Compound	Symmetry	Case	Functional	Remark	Calculated direct band gap [eV]	experiment
ordered In0.5Ga0.5Se	R3m, no. 160	two-dimensional crystal, 4-layer-thick film	PBE0@PBE	-	1.743	-
(101) Li2PdH4 surface	I4/mmm, no. 139	14.7 Å thick film	HSE	-	3.032	-
MgZnCl4	C2/m	sheet, 1 layer	HSE06@PBE	-	6.143	-
YScN2	-	slab cut parallel to the (110) plane, thickness ≈ 10 Å, indexed as {100} in the underlying cubic cell, In substituted for the outermost Y	GGA-PBEsol	-	0.490	-
MgCdSSe	P3m1	(11-20) surface, 8.4 Å film	SCAN	-	2.526	-
Sn3S2Se4	R3, no. 146	two-dimensional crystal, 2-layer-thick film	HSE06@PBE	-	1.651	-
MgZnO2	Pmn21	(100) surface, 9.8 Å film	SCAN	-	2.603	MgZnO2 (alloy, P63mc): band gap = 4.5 eV (film)
(001) Si surface	C2/m, no. 12	11.1 Å thick hydrogen-passivated film	HSE	-	2.074	bulk Si (Fd-3m): smallest direct gap = 3.29 eV (single crystal, 300 K, low-field Schottky-barrier electroreflectance)
ordered GeS0.5Se0.5	P2_1/m, no. 11	two-dimensional crystal, 2-layer-thick film	HSE06@PBE	-	1.875	bulk GeS0.5Se0.5 (alloy, Pnma): smallest direct gap = 1.38 eV (polarised absorption and photoreflectance)
orthorhombic CsPbBr3	-	-	HSE	-	3.820	-
HfZrO4	Cmmm	(010) surface, 13.8 Å film	WC	-	3.402	-
Ba2YNbO6	Fm-3m	(110) surface, 12.0 Å film	GGA-PBE	-	2.513	bulk Ba2YNbO6 (Fm-3m): band gap = 3.8 eV (powder, diffuse reflectance)
Si2N2O	-	slab cut parallel to the (110) plane, about 14 Å thick, with phosphorus in place of the outermost nitrogen	revPBE+D3	-	2.038	-
(11-20) ordered Ge0.5Si0.5C surface	R3m, no. 160	7.9 Å thick hydrogen-passivated film	HSE06@PBE	-	3.229	-
(0001) alpha-quartz GeO2 surface	-	11.6 Å thick film	PBE+D3(BJ)	-	3.735	bulk GeO2 (hexagonal, quartz type, P3121): band gap = 6.6 eV
B2O3	R-3c	sheet, 3 layers	r2SCAN+rVV10	-	6.077	-
ordered W0.25Mo0.75O3	Amm2, no. 38	-	GGA-PBE	doubtful: the gap is so narrow that the bands may be crossed or inverted	0.873	-
Mg3P2	P-3m1	(10-11) surface, 12.5 Å film	GGA-PBEsol	-	1.359	bulk Mg3P2 (Ia-3): band gap = 1.6 eV (approximate value)
wurtzite HgS	-	-	HSE	-	0.498	HgS (P3221): band gap = 2.0 eV
InGaS2	P-3m1	sheet, 1 layer	PBE+D3(BJ)	-	2.121	-
Cs2SnCl6	Fm-3m	(111) surface, 5.8 Å film	GGA-PBEsol	-	2.629	bulk Cs2SnCl6 (vacancy-ordered double perovskite, Fm-3m): band gap = 3.9 eV
MgF2	-	slab cut parallel to the (100) plane, about 9 Å thick, with hydrogen in place of the outermost fluorine	GGA-PBEsol	-	5.035	-
BeF2	P6_222, no. 180	-	SCAN	-	8.930	-
(010) ordered Ga0.25Al0.75N surface	Cm, no. 8	6.3 Å thick film	LDA	-	2.569	Ga0.25Al0.75N (alloy, wurtzite, P63mc): band gap = 5.25 eV (film, 300 K, deep-UV photoluminescence)